DFT results

Calculations on HfWS2Se2 in P-6m2 with r2SCAN yield a density of states N(E) averaged over approximately EF ± 0.2 eV of 0.100 states/eV per atom. Calculations on Al4NPSb2 in R3m with LAK yield a density of states N(E) averaged over approximately EF ± 0.2 eV of 0.144 states/eV per atom. Calculations on delta-MoN in P6_3mc ((0001)-plane biaxial strain: +1.2%) with PBE yield a density of states N(E) averaged over approximately EF ± 0.4 eV of 0.398 states/eV per atom, an E_strained − E_unstrained of 5.005 meV atom⁻¹ and a mean biaxial stress (tension positive) of 6.716 GPa. Calculations on VZrN2 in Pmm2 with PBE yield a net magnetic moment μ of 0.17 Bohr magnetons per atom. With r2SCAN, we obtain for AlGaNAs in P1 (Cm order with 67% unlike pairs) a unit cell dimension a of 3.555 Å, a cell parameter along the b axis of 6.172 Å, a unit-cell edge length c of 6.313 Å, a density of 4.709 g cm⁻³ and an avg. NN distance rNN of 2.070 Å. Calculations on GaAuSe2 in P3m1 (in the unit cell of AuInSe2) with PBE (remark: doubtful) yield a mean magnitude of the group velocity on the Fermi surface of 4.014 10⁵ m/s. With PET-OMat-S (machine-learned potential), we obtain for cubic LaAlO3 in Pm-3m (+2% biaxial strain in the (111) plane, other dimensions held) an E_strained − E_unstrained of 12.64 meV atom⁻¹ and a mean biaxial stress (tension positive) of 8.737 GPa. With PBEsol, we obtain for Ti2CaBaO6 in P4/mmm ((001)-plane biaxial strain: +3%) a unit cell dimension a of 4.035 Å, a unit-cell edge length c of 7.687 Å, a density of 4.897 g cm⁻³, an avg. NN distance rNN of 2.122 Å, a minimum first-shell distance around Ca of 2.715 Å and a maximum first-shell bond length around calcium of 2.853 Å. With PBEsol, we obtain for ordered Sc0.75In0.25N in I4/mmm (+2% equibiaxial strain in (001), other strain components zero) a mean biaxial stress (tension positive) of 8.556 GPa. With PBE+U, we obtain for Cr4ZrPb5O15 in Cmm2 an average volume per atom of 13.2 Å3/atom. Calculations on Fe2CoMn in Imm2 with LDA (remark: doubtful) yield a density of states N(E) averaged over approximately EF ± 0.2 eV of 1.378 states/eV per atom and a mean magnitude of the group velocity on the Fermi surface of 2.837 10⁵ m/s. With LDA, we obtain for SnO in Pmn2_1 (-0.5% [001] uniaxial strain) a computed minimum direct band gap of 1.866 eV. In the lab, unstrained SnO (P4/nmm) shows a smallest direct gap of 2.27 eV. With optB88-vdW, we obtain for TiAsCl in P3m1 ((0001)-plane biaxial strain: +1%) a computed minimum direct band gap of 0.987 eV. With MACE-MPA-0 (machine-learned potential), we obtain for Al8P2Bi3Sb3 in P3m1 a bulk modulus B of 56 GPa. Calculations on Zr2La2O7 in Fd-3m with r2SCAN yield a computed energy gap of 4.53 eV. Calculations on Al4CuNi in P4/mmm (in the unit cell of AgCuAl4) with PBE yield an avg. NN distance rNN of 2.558 Å and an average nearest-neighbor distance at the 8-coordinate Ni site of 2.538 Å. With r2SCAN, we obtain for ErGa3 in Pm-3m (at 5 GPa) a density of states N(E) averaged over approximately EF ± 0.2 eV of 1.915 states/eV per atom, a mean magnitude of the group velocity on the Fermi surface of 1.638 10⁵ m/s, an electron spin polarization in an energy window around EF of -83.71 % and a largest atomic spin magnetic moment of 2.684 μB. Calculations on OsNbLi2O6 in R-3 with PBEsol yield a net magnetic moment μ of 0.18 Bohr magnetons per atom. Calculations on NiIr3Ge2Si2 in Pm with PBE yield an average volume per atom of 14.8 Å3/atom. Calculations on CeRu2Si2 in I4/mmm (-1% uniaxial strain along [100]) with PBEsol yield an average volume per atom of 16.5 Å3/atom. Experiment gives unstrained CeRu2Si2 (I4/mmm) a volume of 17.15 Å³/atom (diffraction). With PBE, we obtain for Pb2MgS2Se in Immm (-3.6% equibiaxial strain in (001), other strain components zero) an avg. NN distance rNN of 2.744 Å, a minimum first-shell distance around Mg of 2.626 Å and a maximum first-shell bond length around magnesium of 2.838 Å. With PET-OMat-S (machine-learned potential), we obtain for Co4WNb in F-43m an average volume per atom of 12.3 Å3/atom. With PBE, we obtain for BaNi2In9 in P6/mmm an average volume per atom of 24.9 Å3/atom. With PET-OMat-S (machine-learned potential), we obtain for Co2LaYSi2 in P4mm (2 GPa) an average volume per atom of 18.2 Å3/atom. Calculations on Mg2Ag2CO in R3m ((0001)-plane biaxial strain: -0.8%) with PBEsol yield a lattice strain perpendicular to the (0001) planes of 0.692 %. With PBE, we obtain for L10 CuAu in P4/mmm ((001)-plane biaxial strain: +1%) a lowest zone-center optical phonon frequency (negative if imaginary) of 145.7 1/cm. With LAK, we obtain for TiZrBa2O6 in Pmm2 (+0.75% [001] uniaxial strain) a computed minimum direct band gap of 3.365 eV. Calculations on In3I2Br in P-6m2 with PET-OMAD-S (machine-learned potential) yield a bulk modulus B of 17 GPa. With r2SCAN, we obtain for GeSi2 in P3m1 (+2% [0001] uniaxial strain) a hole effective mass mh* harmonically averaged over directions of 0.176 m₀, an E_strained − E_unstrained of 4.655 meV atom⁻¹ and a uniaxial normal stress (compression negative) of 3.546 GPa. With CHGNet 0.3.0 (machine-learned potential), we obtain for epsilon-FeSi in P213 (-0.5% biaxial strain in the (111) plane) an E_strained − E_unstrained of 0.288 meV atom⁻¹ and a mean biaxial stress (tension positive) of -0.871 GPa. Calculations on Ti2AlLiO6 in Pmm2 (in the unit cell of LiAlZr2O6) with PBE (remark: doubtful: the cells may differ in a second way, such as a distortion that only some of them made, so their differences needn't come from the stated change) yield a computed minimum direct band gap of 2.124 eV. Calculations on AlRhRuTa in P4mm with PET-OMat-S (machine-learned potential) yield an elastic tensor component C44 of 90.02 GPa, a Poisson's ratio νH in the Hill approximation of 0.347, a polycrystalline longitudinal sound velocity of 5.146 km/s, an isotropic aggregate VS of 2.492 km/s and a θD from the mean sound velocity of 339.3 K.